Simulation summary

At the DFT-PBEsol level, tetragonal RuPdZnPb (P4mm) ((001) biaxial strain, ε = +0.8%) shows a volume per atom of 16 Å³ per atom.
According to DFT-r2SCAN, tetragonal Ta3Si (P42/n) (+0.8% [001] uniaxial strain) has an a-axis length of 10.15 Å, a c of 5.233 Å, a crystallographic density D_x of 14.08 g/cc, an average nearest-neighbor distance of 2.577 Å, a minimum first-shell distance around Ta of 2.569 Å and a maximum distance from Ta to its first-shell neighbors of 3.235 Å. As measured, unstrained Ta3Si (PTi3 type, P42/n) has a density of 14.11 g/cm³. As measured, unstrained Ta3Si (Ti3P type, P42/n) has a = 10.19, c = 5.17 Å.
At the DFT (LDA) level, CrTiZrN3 (P3m1) shows a theoretical E_gap of 0.0 eV.
According to PET-MAD-S 1.6 (machine-learned potential), monoclinic InSbAl2N4 (Pm) has a formation enthalpy of -0.6 eV per atom.
According to r2SCAN+D3(BJ), orthorhombic Sn2GeSi (Pmm2) ((001) biaxial strain, ε = -0.5%) has a mean density of states in a window of roughly ±0.2 eV centred on E_F of 0.032 states/eV per atom, an E_strained − E_unstrained of 0.456 meV/atom and an average in-plane normal stress (+ tensile, − compressive) of -0.522 GPa.
At the r2SCAN+rVV10 level, monoclinic Ga2Al2GeO8 (C2/m) (+1% [010] uniaxial strain) shows an electron effective mass m* of 0.35 m₀.
At the SevenNet-l3i5+D3(BJ) (machine-learned potential) level, orthorhombic SrCdAsCl (Pmm2) (remark: doubtful) shows a volume per atom of 25 Å³ per atom.
According to PET-OMat-S (machine-learned potential), monoclinic In2GaNAs2 (Cm) has a lowest optical phonon frequency at Γ (imaginary shown as negative) of 60.19 1/cm.
At the DFT-PBEsol level, tetragonal NbN (niobium nitride) (I41md) shows a B_0 of 339 GPa. Experimentally, NbN (hexagonal epsilon-NbN, P63/mmc) has a bulk modulus of 360 GPa (powder, synchrotron XRD in diamond-anvil cell).
At the Stillinger-Weber (force field) level, HgZnSe2 (P63mc) shows a modulus of rigidity (Hill average) of 22.44 GPa, an aggregate Young's modulus Y (VRH) of 59.74 GPa, an elastic stiffness coefficient c11 of 100.2 GPa, an elastic stiffness coefficient c12 of 47.41 GPa, an elastic stiffness coefficient c13 of 38.56 GPa and an elastic stiffness coefficient c33 of 84.44 GPa.
According to SevenNet-l3i5 (machine-learned potential), In2Ga3AlN6 (Cm) (-1.5% biaxial strain in the (001) plane) has a volume per atom of 13 Å³ per atom.
At the DFT-PBE level, rhombohedral perovskite potassium niobate (+0.5% [11-20] uniaxial strain) (remark: doubtful) shows a direction-averaged hole mass m_h (harmonic mean) of 1.649 m₀.
At the SevenNet-0 (machine-learned potential) level, cubic Tl3NbSe4 (I-43m) ((110) biaxial strain, ε = +1%) shows a volume per atom of 33 Å³ per atom.
At the DFT-PBE level, Li4GaBSb2 (R-3m) shows a volume per atom of 17 Å³ per atom.
At the DFT-PBEsol level, monoclinic PdNiGe2 (P21/m) ((001) biaxial strain, ε = +1.5%) shows a theoretical E_gap of 0.0 eV.
According to DFT-r2SCAN, rhombohedral GaAlAsSb (R3m) has an electron effective mass m* of 0.10 m₀.
At the DFT-PBE level, orthorhombic Li2Si2O5 (lithium disilicate) (Ccc2) shows a volume per atom of 12 Å³ per atom. As measured, Li2Si2O5 (Ccc2) has a volume of 11.23 Å³/atom (293 K, diffraction).
According to r2SCAN+D3(BJ), hcp Al (P63/mmc) has an elastic stiffness coefficient c13 of 60.39 GPa, an elastic stiffness coefficient c33 of 153.3 GPa, an elastic stiffness coefficient c44 of 22.85 GPa, a polycrystalline Poisson's ratio ν (Hill average) of 0.339, an aggregate compressional wave velocity V_P of 6.942 km s⁻¹ and a polycrystalline transverse sound velocity of 3.425 km s⁻¹. As measured, Al (Fm-3m) has a longitudinal speed of sound of 6220 m/s and a transverse speed of sound of 3.08 km/s (polycrystal, 293 K). As measured, Al (phase not stated) has a Poisson's ratio of 0.34 (polycrystal, 73 K, annealed).
According to CHGNet 0.3.0 (machine-learned potential), α′-Ag3In (at a pressure of 5 GPa) has a volume per atom of 18 Å³ per atom. In the lab, Ag3In (Pm-3m) at ambient pressure shows a volume of 17.79 Å³/atom (diffraction).
At the TPSS level, hexagonal Hf4CdSnC2 (P-6m2) (remark: doubtful: it includes the strain energy of another functional's geometry) shows a formation enthalpy of -0.8 eV per atom.
At the DFT-PBE level, Al4AsP3 (P-43m) shows a volume per atom of 21 Å³ per atom.
At the PET-OMAD-S (machine-learned potential) level, tetragonal SnBiSbS4 (I-4m2) shows a lowest optical phonon frequency at Γ (imaginary shown as negative) of -98.63 1/cm.
According to DFT-r2SCAN, orthorhombic InAlPSb (Pmm2) ((010) biaxial strain, ε = +1.5%) has a maximum distance from In to its first-shell neighbors of 2.792 Å and a lattice strain perpendicular to the (010) planes of -0.897 %.
According to rSCAN, tetragonal HfWO4 (P4/mmm) (+3% biaxial strain parallel to (110), zero out-of-plane strain) has a theoretical E_gap of 0.0 eV.
According to PET-OMat-S (machine-learned potential), Ti4NiP (P4/mcc) (-0.75% biaxial strain in the (100) plane) has a volume per atom of 15 Å³ per atom.
At the vdW-DF-cx level, hexagonal ZnGeN2 (zinc germanium nitride) (P-6m2) (at a pressure of 0.5 GPa) shows a theoretical E_gap of 0.0 eV. When ZnGeN2 (Pna21) at ambient pressure is measured, the band gap is 3.2 eV (powder, diffuse reflectance at room temperature).
At the DFT-PBEsol level, Hf4ZrW3C8 (Cm) shows a mean density of states in a window of roughly ±0.4 eV centred on E_F of 0.260 states/eV per atom.
At the PET-OMat-S (machine-learned potential) level, tetragonal GdCoAgB2 (I-4m2) (at a pressure of 4 GPa) shows a volume per atom of 13 Å³ per atom.
At the DFT-PBE level, orthorhombic Sc2Co2Ni (Cmce) shows a highest spin magnetic moment among all atomic sites of 0.610 μB.
At the DFT (LDA) level, rhombohedral In4NAs3 (R3m) ((10-10) biaxial strain, ε = +1.2%) shows a volume per atom of 24 Å³ per atom.
At the DFT-PBEsol level, LaZn3Si2 (P6/mmm) (started as P63/m) shows a volume per atom of 18 Å³ per atom.
At the rev-vdW-DF2 level, orthorhombic BN (boron nitride) (Fmm2) (+2.4% [100] uniaxial strain) shows a lowest optical phonon frequency at Γ (imaginary shown as negative) of 746.9 1/cm.